r2SCAN+rVV10 gives antimony(III) oxide (space group No. 4) a V/N of 17.2 Å³ per atom. In experiments on Sb2O3 (Fd-3m), the volume is 17.34 Å³/atom (diffraction). DFT-r2SCAN predicts that β-silicon nitride has a density of 3.20 g/cm³, an energy above the lowest-energy combination of other phases of -500 meV atom⁻¹ and a cohesive energy (E_coh) of 6.02 eV per atom. In experiments on it, the density is 3.187 g/cm³ (β, calculated from lattice constants). In experiments on Si3N4 (α, P31c), the cohesive energy is 3993.2 kJ/mol. DFT-PBE predicts that rock-salt TmAs (space group Fm-3m) has a V/N of 23.6 Å³ per atom. In experiments on it, the volume is 23.28 Å³/atom (diffraction). DFT-r2SCAN predicts that Mn2CoP2 (space group No. 137) has a net magnetic moment μ of 0.00 μB/atom. r2SCAN+U gives RbMn3O6 (space group No. 12) a density of 3.86 g/cm³. r2SCAN+U gives Mg2MnO3 (space group No. 13) a density of 4.25 g/cm³. r2SCAN+rVV10 gives NiSBr (space group No. 59) a maximum local magnetic moment of 0.53 μ_B, a spontaneous magnetization of 0.00 T, a magnitude of the spin polarization at the Fermi level of 0.0 % and a magnetic energy difference ΔE = E_other − EFM (lowest-energy other order) of -25 meV per magnetic atom. DFT-HSE06 gives LiCuO (space group No. 139) a calculated band gap of 2.42 eV.